Simulation summary

formula; space group; system; experiment; functional; remark; result
Al₂Co₃Cd; P4/mmm, #123; -; -; LDA; -; V/N 12 A^3/atom
PbZrY; P4/nmm, #129; -; -; r2SCAN+rVV10; -; near-Fermi-level density of states (DOS, window half-width ≈ 0.2 eV) 0.640 states/eV per atom
PtBaSb₂; P2/m, #10; at the lattice parameters of BaPtAs₂; -; BEEF-vdW; -; "near-Fermi-level density of states (DOS, window half-width ≈ 0.2 eV) 0.169 states/eV per atom; mean carrier speed at the Fermi energy 6.662 10⁵ m/s"
ordered NaBa₀.₅Sr₀.₅Bi; P4̄m2, #115; -; -; PBEsol; -; E_form -0.7 eV atom⁻¹
VWAuPt; Pmmm; -; -; revTPSS; -; "near-Fermi-level density of states (DOS, window half-width ≈ 0.2 eV) 0.871 states/eV per atom; mean carrier speed at the Fermi energy 3.347 10⁵ m/s"
AuPbBi; P3m1; -; -; PET-OMat-S (machine-learned potential); -; lowest ω_opt(Γ) (< 0 if imaginary) 65.20 cm⁻¹
Cu₂AgPt; P4mm, #99; -; -; PBEsol; -; "c13 167.0 GPa; c33 180.9 GPa; c44 93.11 GPa; Drude plasma energy ħω_p averaged over directions 6.822 eV; intraband plasma energy for polarisation parallel to the basal plane 6.983 eV; ω_p ∥ c 6.489 eV"
AgNCO; Cmcm, #63; -; -; AFQMC; -; atomisation energy per atom 4.047 eV atom⁻¹
In₃BiSe₆; Pm, #6; -; -; LDA; -; V/N 25 A^3/atom
Mn₄CP; I422, #97; -; -; SevenNet-l3i5 (machine-learned potential); without LO-TO splitting; highest-frequency Γ mode without LO–TO splitting 485 cm⁻¹
SbInSe₃; R3c, #161; -; -; PBEsol; -; lowest ω_opt(Γ) (< 0 if imaginary) 32.79 cm⁻¹
scheelite-type BaWO4; I41/a; -; -; PBE0+SOC; -; V/N 17 A^3/atom
Cr₅S₄; I4/m, #87; -; -; PBEsol; not the ground state; bulk modulus 133 GPa
ZnFeY₂C; P4/mmm, #123; -; -; PBEsol; -; V/N 17 A^3/atom
VNIBr₃; P1̄, #2; -; -; r2SCAN+D3(BJ); doubtful: it relaxed to a cell whose proportions differ from the given one's by over 8%; CBM effective mass 5.86 m0
VCs₂OF₅; I4mm, #107; -; -; r2SCAN; -; computed direct band gap 3.318 eV
Pd₂CaAsP₃; Imm2, #44; -; -; PBEsol; -; bulk modulus 99 GPa
ordered PbHgS₁.₅Se₀.₅; R3̄m, #166; -; -; HSE06; -; E_form -0.3 eV atom⁻¹
Hg3MgS2Se2; Cmm2; -; -; PBEsol; -; bulk modulus 54 GPa
ordered BaS₀.₂₅Se₀.₇₅; R3̄m, #166; -; -; HSE06; -; computed E_gap 2.9 eV
Bi₃Al₅Se₃; Pmm2, #25; -; -; r2SCAN; -; CBM effective mass 0.10 m0
zinc-blende CdS; F-43m; -0.5% biaxial strain in the (110) plane; unstrained CdS (F-43m): volume 24.81 Å³/atom (diffraction); Stillinger-Weber (force field); -; V/N 25 A^3/atom
Mg3Y; Pm-3m; -; -; SCAN; -; "near-Fermi-level density of states (DOS, window half-width ≈ 0.2 eV) 0.786 states/eV per atom; mean carrier speed at the Fermi energy 5.080 10⁵ m/s"
ZrNbCGe; P6̄m2, #187; -; -; HSE06; without LO-TO splitting; highest-frequency Γ mode without LO–TO splitting 597 cm⁻¹
Cd₃BeTeS₃; R3m, #160; -; -; PBEsol+D3(BJ); doubtful; directionally averaged hole effective mass (harmonic mean) 0.379 m0
ordered GeS₀.₆Se₀.₄; R3̄m, #166; -; -; AM05; doubtful: it includes the strain energy of another functional's geometry; E_form -0.2 eV atom⁻¹
fluorite-type lanthanum dihydride; -; -; band gap 0 eV (metallic, no gap); PBEsol; -; computed E_gap 0.0 eV
ordered YP₀.₇₅Sb₀.₂₅; Cmmm, #65; -; -; r2SCAN; -; near-Fermi-level density of states (DOS, window half-width ≈ 0.2 eV) 0.091 states/eV per atom
ordered TaTiGe₀.₅Si₀.₅; P4mm, #99; applied [110]–[001] shear of +1.5%; -; r2SCAN; without LO-TO splitting; highest-frequency Γ mode without LO–TO splitting 420 cm⁻¹
orthorhombic nickel monosilicide; Pnma, #62; uniaxial strain ε = -1% along [100]; -; HSE06; -; "near-Fermi-level density of states (DOS, window half-width ≈ 0.2 eV) 0.198 states/eV per atom; strain energy 0.644 meV/atom; longitudinal stress in uniaxial tension (+) or compression (−) -1.273 GPa"
PtMoNb₂; Fm3̄m, #225; -; -; PBEsol; -; bulk modulus 238 GPa
AlGa₂BAs₄; P3m1, #156; -; -; OFR2; doubtful: the gap is so narrow that the bands may be crossed or inverted; computed direct band gap 0.021 eV